DFT results

Task: estimate the vdW-DF-C09 result for NiPt intermetallic (#187) (uniaxially strained by +1.2% along [0001]) (remark: doubtful).
Answer: strain energy E_s 2.361 meV atom⁻¹

Q: What does PBE+D3(BJ) give for SnZnO₂ (tin zinc oxide) (#99) (remark: without LO-TO splitting)?
A: The highest phonon wavenumber at q = 0 (without LO–TO splitting) is 518 cm^-1.

Task: estimate the r2SCAN+D3(BJ) result for α-Bi₂SeO₅ (#39) (-3% biaxial strain parallel to (100)).
Answer: calculated E_gap 3.3 eV

Task: estimate the PET-MAD-S 1.6 (machine-learned potential) result for Na₄AuBiS₄ (sodium gold bismuth sulfide) (#12) (uniaxially strained by -2.4% along [010]).
Answer: V/N 24 A^3/atom

Task: estimate the LDA result for MgTiO₃ (magnesium metatitanate) (#99) (remark: doubtful).
Answer: directionally averaged hole effective mass (harmonic mean) 1.422 m_e

Task: estimate the GFN1-xTB (tight binding) result for Mo3WSe8 (Imm2) (+2.4% biaxial strain in the (010) plane).
Answer: calculated minimum direct energy gap 1.023 eV

Q: What does GGA-PBEsol give for Co3CdN (Pm-3m)?
A: The V/N is 11 A^3/atom.
Experimentally, it has a volume of 11.34 Å³/atom (diffraction).

Q: What does PET-OMAD-S (machine-learned potential) give for rock-salt LaAs (Fm-3m) (+1% uniaxial strain along [111])?
A: The strain energy E_s is 0.046 meV atom⁻¹ and the uniaxial stress σ (positive in tension) is 0.138 GPa.

Task: estimate the PBE+SOC result for L12 MgAg3 (Pm-3m) (remark: doubtful: it includes the strain energy of another functional's geometry).
Answer: heat of formation -0.2 eV/atom

Q: What does LDA give for tetragonal chalcocite (cuprous sulfide) (uniaxially strained by +1% along [110])?
A: The CBM effective mass is 0.25 m_e.

Task: estimate the CHGNet 0.3.0 (machine-learned potential) result for InGa₂ScN₄ (indium gallium scandium nitride) (#156) (uniaxially strained by -0.5% along [0001]).
Answer: V/N 13 A^3/atom

Task: estimate the LDA result for a freestanding sheet of InSbSTe₂ (remark: without LO-TO splitting).
Answer: highest phonon wavenumber at q = 0 (without LO–TO splitting) 233 cm^-1

Task: estimate the GGA-PBE result for PtGe (platinum monogermanide) (#198).
Answer: density of states within about 0.2 eV of the Fermi energy 0.305 states/eV per atom

Q: What does r²SCAN give for L21 SnFeRu₂?
A: The V/N is 15 A^3/atom.
Experimentally, it has a volume of 14.91 Å³/atom (diffraction).

Q: What does GGA-PBEsol give for LuSbAs (#5) (uniaxially strained by +1.5% along [010])?
A: The d_max from As to its first coordination shell is 3.225 Å and the mean ε_trans is -0.463 %.

Q: What does SevenNet-l3i5 (machine-learned potential) give for CoAg intermetallic (#221)?
A: The heat of formation is 0.5 eV/atom.

Q: What does rSCAN give for Na₃SbTe₄ (#221) (remark: doubtful)?
A: The density of states within about 0.2 eV of the Fermi energy is 0.800 states/eV per atom.

Q: What does HSEsol give for a freestanding sheet of WTe₂ (tungsten telluride)?
A: The electron affinity χ is 3.4 eV.

Q: What does GGA-PBE give for ScAg₂ intermetallic (#139) (remark: without LO-TO splitting)?
A: The highest phonon wavenumber at q = 0 (without LO–TO splitting) is 203 cm^-1.

Task: estimate the GGA-PBE result for In4GaSb5 (Cm).
Answer: min. In–1NN distance 2.858 Å and d_max from In to its first coordination shell 2.878 Å

Task: estimate the PET-MAD-S 1.6 (machine-learned potential) result for PtCu₂ intermetallic (#12) (+2% biaxial strain parallel to (001)).
Answer: V/N 13 A^3/atom

Task: estimate the GGA-PBEsol result for Ta₂Al₃C₄ (tantalum aluminum carbide) (#194) (at 2.5 GPa).
Answer: V/N 11 A^3/atom

Q: What does GGA-PBE give for HfMoO₅ (hafnium molybdenum oxide) (#31) (uniaxially strained by -1.2% along [010]) (remark: doubtful)?
A: The directionally averaged hole effective mass (harmonic mean) is 3.972 m_e.

Task: estimate the r²SCAN result for Ni₃PtGeSi₃ (#6) (uniaxially strained by -1% along [100]).
Answer: d_max from Ni to its first coordination shell 2.865 Å and mean ε_trans 0.321 %